DFT results

r2SCAN predicts that hexagonal Mo3Hf3AsP2 (space group P-62m, no. 189) has a formation energy from the elements of -0.88 eV atom⁻¹.

r2SCAN gives tetragonal RuMnY2Si2 (space group P-4m2, no. 115) a formation energy from the elements of -0.77 eV atom⁻¹.

r²SCAN+rVV10 gives monoclinic CdCeK2S4 (space group P2/m, no. 10) a formation energy from the elements of -1.56 eV atom⁻¹.

r²SCAN+rVV10 gives monoclinic Cu3CeRb2Te5 (space group C2/m, no. 12) a formation energy from the elements of -0.82 eV atom⁻¹.

r2SCAN gives orthorhombic Ga4Ru3Ni (space group Pmmm, no. 47) a formation energy from the elements of -0.39 eV atom⁻¹.

r²SCAN+rVV10 predicts that tetragonal U3Rb4Se10 (space group I4/mmm, no. 139) has a formation energy from the elements of -1.38 eV atom⁻¹.

r2SCAN gives hexagonal GaNaSiO4 (space group P63, no. 173) a formation energy from the elements of -2.52 eV atom⁻¹.

r²SCAN+rVV10 predicts that monoclinic Ga2EuBr8 (space group C2/m, no. 12) has a formation energy from the elements of -1.29 eV atom⁻¹.

r2SCAN predicts that tetragonal Zn2ZrCa (space group P4/mmm, no. 123) has a formation energy from the elements of -0.24 eV atom⁻¹.

r2SCAN gives orthorhombic Cu11P3 (space group Amm2, no. 38) a formation energy from the elements of 0.01 eV atom⁻¹.

r2SCAN gives cubic In2Sc6ON (space group Fm-3m, no. 225) a formation energy from the elements of -1.45 eV atom⁻¹.

r²SCAN+rVV10 gives Cs2TlAlAs2 (space group Ibam) a formation energy from the elements of -0.54 eV atom⁻¹.

r²SCAN+rVV10 gives monoclinic CdSrRbCl5 (space group C2/c, no. 15) a formation energy from the elements of -2.15 eV atom⁻¹.

r²SCAN+rVV10 gives RbCeTeSe (space group R3m) a formation energy from the elements of -1.83 eV atom⁻¹.

r2SCAN predicts that hexagonal Co4YSi (space group P-6m2, no. 187) has a formation energy from the elements of -0.28 eV atom⁻¹.

r2SCAN predicts that tetragonal In5NiCo4 (space group P4/mmm, no. 123) has a formation energy from the elements of 0.12 eV atom⁻¹.

r2SCAN gives orthorhombic GaPd3Ba4 (space group Pmm2, no. 25) a formation energy from the elements of -0.54 eV atom⁻¹.

r²SCAN+rVV10 gives orthorhombic CaNaRb2Br5 (space group Cmc21, no. 36) a formation energy from the elements of -2.04 eV atom⁻¹.

r²SCAN+U gives RbCeZn2Br8 (space group R-3) a formation energy from the elements of -1.58 eV atom⁻¹.

r2SCAN gives cubic Cr4CuTlSe8 (space group F-43m, no. 216) a formation energy from the elements of -0.70 eV atom⁻¹.

r2SCAN gives HfNiGa2 (space group Cmcm) a formation energy from the elements of -0.58 eV atom⁻¹.

r²SCAN+rVV10 gives monoclinic Rb11O5Br (space group C2/m, no. 12) a formation energy from the elements of -1.16 eV atom⁻¹.

r2SCAN predicts that NiRh6Cu (space group C2/m) has a formation energy from the elements of 0.02 eV atom⁻¹.

r²SCAN+rVV10 gives tetragonal ReK2Cl5F (space group I4mm, no. 107) a formation energy from the elements of -1.80 eV atom⁻¹.

r2SCAN gives ZrTi2Pd4As4 (space group Pm) a formation energy from the elements of -0.80 eV atom⁻¹.

r2SCAN gives monoclinic Zr8O2N3 (space group C2/m, no. 12) a formation energy from the elements of -1.80 eV atom⁻¹.

r2SCAN gives rhombohedral Ga5Zn2 (space group R-3m, no. 166) a formation energy from the elements of 0.10 eV atom⁻¹.

r2SCAN gives orthorhombic Zn4Au5Ti (space group Pmmm, no. 47) a formation energy from the elements of -0.28 eV atom⁻¹.

r2SCAN gives Cs2Ac2IrO7 (space group R-3c) a formation energy from the elements of -2.27 eV atom⁻¹.

r2SCAN gives tetragonal RhFeLaGe2 (space group I-4m2, no. 119) a formation energy from the elements of -0.69 eV atom⁻¹.

r2SCAN gives hexagonal Co6HfP4 (space group P-6m2, no. 187) a formation energy from the elements of -0.65 eV atom⁻¹.

r2SCAN gives Heusler SnMnCo2 a formation energy from the elements of -0.13 eV atom⁻¹. In experiments on it, the formation enthalpy is -62.5 kJ/mol (give or take 0.029, at 298 K, by direct synthesis calorimetry).